| compound | space group | case | theory | remark | result | observed |
|---|---|---|---|---|---|---|
| Al2As2GaSb | P1 | Zn_Ga defect (next to 3 As and 1 Sb), 1 out of 4 | HSE06 | - | computed largest gap near EF 1.010 eV; computed energy gap between occupied and unoccupied states 0.000 eV | - |
| Pb7S5SeTe | Cm | Cu_i⁰ defect, 42-atom supercell | r²SCAN+rVV10 | - | computed largest gap near EF 0.647 eV; computed energy gap between occupied and unoccupied states 0.000 eV | - |
| As3Ga4In4Sb5 | P1 | Sb_Ga⁰ defect (site 4 of 4), 32-atom supercell | HISS | - | computed largest gap near EF 0.744 eV; computed energy gap between occupied and unoccupied states 0.744 eV | - |
| MgZn3S2Te2 | Pm | P substituting for S (next to 1 Mg and 3 Zn), 1 in 8 | HSE06 | doubtful: the k-mesh, or the interpolation on it, may be too coarse | computed largest gap near EF 1.527 eV | - |
| epsilon-FeSi | - | - | HSE06 | - | computed largest gap near EF 1.485 eV; computed energy gap between occupied and unoccupied states 1.485 eV | band gap = 0.06 eV (ε, B20) |
| ZrSiC2 | P3m1 | neutral Li interstitial, 36-atom cell | r²SCAN+D3(BJ) | - | computed largest gap near EF 1.093 eV; computed energy gap between occupied and unoccupied states 0.000 eV | - |
| BeMgP4Si2 | I-4 | In_Si defect (site 1 of 2), 1 out of 10 | r2SCAN | doubtful: the moment doesn't fit the electron count, so bands are partly filled on this k-mesh | computed largest gap near EF 1.499 eV; computed energy gap between occupied and unoccupied states 0.000 eV | - |
| HfS8Sn2Zr | C2/m | Hf_Sn⁰ defect, 24-atom supercell | revTPSS | - | computed largest gap near EF 0.242 eV; computed energy gap between occupied and unoccupied states 0.242 eV | - |
| C2N2PbS2 | C2/c | N_i⁰ defect, 28-atom supercell | PBEsol | doubtful | computed largest gap near EF 1.608 eV | - |
| kesterite-type Cu2GeS4Zn | - | Ir_Ge defect, 1 out of 4 | RS-DDH | - | computed largest gap near EF 0.265 eV; computed energy gap between occupied and unoccupied states 0.000 eV | undoped Cu2GeS4Zn (I-4): band gap = 2.25 eV (single crystal, spectroscopic ellipsometry at room temperature) |
| Sb2SnTe4 | R-3m | Ru_Sn defect, 1 out of 4 | B3PW91 | - | computed largest gap near EF 0.871 eV; computed energy gap between occupied and unoccupied states 0.871 eV | - |
| S3SeSnTi | - | free-standing 2D crystal | r2SCAN | - | computed largest gap near EF 0.745 eV; computed energy gap between occupied and unoccupied states 0.745 eV | - |
| Ba2OSb2Sr2 | I4/mmm | - | r²SCAN0 | - | computed largest gap near EF 2.014 eV; computed energy gap between occupied and unoccupied states 2.014 eV | - |
| AsIn2P | P3m1 | Si_P defect (site 3 of 4), 1 out of 12 | HSE06 | - | computed largest gap near EF 0.691 eV; computed energy gap between occupied and unoccupied states 0.000 eV | - |
| As2Se5Sn2 | P-3m1 | Al_Sn defect, 1 out of 8 | rVV10 | - | computed largest gap near EF 0.324 eV; computed energy gap between occupied and unoccupied states 0.000 eV | - |
| Ni2V2O7 | C2/m | S substituting for O (2-fold site), 1 in 21 | HSE06 | - | computed largest gap near EF 2.417 eV; computed energy gap between occupied and unoccupied states 2.417 eV; total spin magnetic moment of the cell 12 μB; maximum atom-resolved spin moment 1.762 μB | - |
| Al5N6Sc | P31m | V_Al⁰ defect (site 2 of 2), 36-atom supercell | CAM-B3LYP | doubtful | computed largest gap near EF 3.836 eV | - |
| AsBr2IZn3 | Pm | - | HSE06 | - | computed largest gap near EF 2.369 eV; computed energy gap between occupied and unoccupied states 2.369 eV | - |
| Ruddlesden-Popper Al2O7Sm2Sr | - | - | HSE12s | doubtful: the run may have ended in a false, metastable or unconverged electronic or spin state | computed largest gap near EF 2.451 eV; computed energy gap between occupied and unoccupied states 0.000 eV | - |
| MgAgAs-type GePtTi | - | - | r²SCANh | - | computed largest gap near EF 1.658 eV; computed energy gap between occupied and unoccupied states 1.658 eV | - |
| Al8P5As3 | Cm | Si substituting for As (site 2 of 2), 8.33% Si | HSE06 | doubtful: the cell isn't fully relaxed | computed largest gap near EF 2.044 eV; computed energy gap between occupied and unoccupied states 0.000 eV | - |
| NbO7Y3 | C222_1 | - | ωB97X | - | computed largest gap near EF 9.546 eV; computed energy gap between occupied and unoccupied states 9.546 eV | - |
| thortveitite-type Ge2O7Sc2 | C2/m | Re_Ge defect, 1 out of 6 | ωB97X | doubtful | computed largest gap near EF 7.343 eV | - |
| In3N5Sc2 | R3m | - | HSE06 | - | computed largest gap near EF 1.802 eV; computed energy gap between occupied and unoccupied states 1.802 eV | - |